Computed values

BeCd3Te3Se (space group R3m) was studied in r²SCAN+D3(BJ), where its formation energy from the elements equals -0.53 eV atom⁻¹.
HfPtNiCu (space group F-43m) was studied in r²SCAN, where its D(E) averaged from about 0.2 eV below to about 0.2 eV above EF equals 0.569 states/eV per atom and its average vF equals 5.421 10⁵ m/s.
Cu₂GeS₃ (copper germanium sulfide) (space group Imm2) was studied in PBEsol (remark: without LO-TO splitting), where its maximum zone-center phonon frequency (no LO-TO splitting) equals 386 cm-1.
Within PET-OMAD-S+D3(BJ) (machine-learned potential), ZnS (space group P3m1) (-0.5% biaxial strain in the (10-10) plane) is found to have a volume per atom of 18.6 Å³/atom. Experiment gives unstrained ZnS (16-layer polytype, P63mc) a volume of 19.78 Å³/atom (diffraction).
Within PBEsol0+SOC, Cd₂Hg₃STe₄ (space group Cm) (uniaxially strained by -1.6% along [010]) is found to have a computed smallest valence-to-conduction band gap at the same k-point of 0.690 eV, an energy relative to the unstrained structure of 1.248 meV per atom and a tension-positive uniaxial stress of -0.813 GPa.
HfTa₃Nb₂Au₂ (space group I4mm) was studied in PBEsol, where its D(E) averaged from about 0.4 eV below to about 0.4 eV above EF equals 0.846 states/eV per atom, its Voigt–Reuss–Hill shear modulus equals 55.71 GPa, its Hill-averaged Young's modulus equals 152.2 GPa, its Γ-point frequency of the computational cell's topmost phonon branch equals 227.1 cm-1, its energy relative to the composition-weighted average of Ta₂NbAu and Hf₂NbAu in their P4/mmm forms equals -3.535 meV per atom and its VRH Poisson's ratio equals 0.366.
Within HSEsol, RbIrF6 (space group R-3m) is found to have a computed band-gap energy of 1.81 eV.
Within PET-OMat-S (machine-learned potential), Rb3K3TeS2Se3 (space group R3) (remark: without LO-TO splitting) is found to have a maximum zone-center phonon frequency (no LO-TO splitting) of 348 cm-1.
Within r²SCAN+SOC, Ti₂AlC (space group R-3m) is found to have a volume per atom of 13.9 Å³/atom.
BaPdCuSi (space group R3m) was studied in r²SCAN+SOC, where its formation energy from the elements equals -0.51 eV atom⁻¹.
Within r²SCAN+rVV10, LaCN₂Br (space group P2₁/m) is found to have a volume per atom of 16.8 Å³/atom.
Within LDA, MgY3C (space group Pm-3m) is found to have a bulk modulus of 74 GPa.